Q: What does HSE06 give for a (101)-oriented surface of intermetallic Y₃ScAg₂ (space group P4/mmm) (10.2 Å film)?
A: The calculated energy band gap is 0.0 eV.

Q: What does HSE06 give for a (101̄0)-oriented surface of Pd₆SnTe₂ (palladium tin telluride) (space group P6̄2m) (19.3 Å film)?
A: The calculated energy band gap is 0.0 eV.

Task: estimate the PBEsol result for the (110) surface of HfTi4C5 (space group I4/mmm) (6.6 Å film).
Answer: calculated energy band gap 0.0 eV

Q: What does PBEsol give for a (110)-oriented surface of FeGeO₃ clinopyroxene (13.0 Å film)?
A: The calculated energy band gap is 0.0 eV.

Q: What does HISS give for a (100) film of Fe3Ir (about 8 Å thick ({0001} on the underlying hexagonal axes), with Mn for the outermost Fe)?
A: The calculated energy band gap is 0.0 eV.

Task: estimate the r2SCAN result for a (110)-oriented surface of intermetallic MoFe₄ (space group I4/m) (4.5 Å film) (remark: doubtful).
Answer: calculated energy band gap 0.0 eV

Task: estimate the HSE06 result for a (001)-oriented surface of intermetallic Ta₂Mn (space group I4/mmm) (19.3 Å film).
Answer: calculated energy band gap 0.0 eV

Q: What does r2SCAN+rVV10 give for GaB₅N₆ (space group P6̄2m)?
A: The calculated energy band gap is 4.0 eV.

Q: What does HSE12s give for a (100)-oriented surface of BaSF (space group C2/m) (11.7 Å film)?
A: The calculated energy band gap is 2.9 eV.
In the lab, bulk BaSF (C2/m) shows a band gap of 2.7 eV (optical reflectance).

Task: estimate the HSE06 result for a (100)-oriented surface of intermetallic Ca₂MgPt₂ (space group Immm) (6.4 Å film).
Answer: calculated energy band gap 0.0 eV

Task: estimate the HSE06 result for a (100) film of Hf2Te (about 8 Å thick, with Ti for the outermost Hf).
Answer: calculated energy band gap 0.0 eV

Task: estimate the HLE17 result for Sn₂SiTe₃S (space group Cm).
Answer: calculated energy band gap 1.3 eV

Task: estimate the vdW-DF-C09 result for Mg2PdAl (space group P63/mmc).
Answer: calculated energy band gap 0.0 eV

Q: What does r2SCAN+D3(BJ) give for ordered HfSe₀.₅Te₁.₅ (space group P3̄m1)?
A: The calculated energy band gap is 0.0 eV.

Q: What does PBEsol give for Ti4Cu2Al3Pt (space group Amm2)?
A: The calculated energy band gap is 0.0 eV.

Task: estimate the GAM result for a (001) thin film of intermetallic NiPt (about 8 Å thick, with Fe for the outermost Ni).
Answer: calculated energy band gap 0.0 eV

Task: estimate the PBEsol result for the (100) surface of RbSr2TaO5 (space group Immm) (8.0 Å film).
Answer: calculated energy band gap 2.5 eV

Q: What does WC give for intermetallic Ti₃NbCo₂ (space group P4/mmm)?
A: The calculated energy band gap is 0.0 eV.

Q: What does r2SCAN give for a (001)-oriented surface of intermetallic Ta₆W₅Ru (space group Immm) (20.3 Å film)?
A: The calculated energy band gap is 0.0 eV.

Task: estimate the HSE06 result for a (112̄0)-oriented surface of Y₄SeS₂ (space group R3̄m) (9.6 Å film).
Answer: calculated energy band gap 0.0 eV

Task: estimate the MGGAC result for a (101)-oriented surface of intermetallic Sc₃Co₂Zn (space group P4/mmm) (5.9 Å film).
Answer: calculated energy band gap 0.0 eV

Q: What does HSE06 give for the (110) surface of Ag3Cu7 (space group P4/mmm) (8.0 Å film)?
A: The calculated energy band gap is 0.0 eV.

Task: estimate the HSE06 result for a (001)-oriented surface of LiCaSb (lithium calcium antimonide) (space group Pnma) (4.1 Å film).
Answer: calculated energy band gap 1.7 eV

Task: estimate the r2SCAN+SOC result for a (101̄0)-oriented surface of intermetallic YbZnSn (space group P6₃mc) (4.0 Å film).
Answer: calculated energy band gap 0.0 eV
Measurements on bulk YbZnSn (P63mc) find a band gap of 0 eV (metallic, no gap).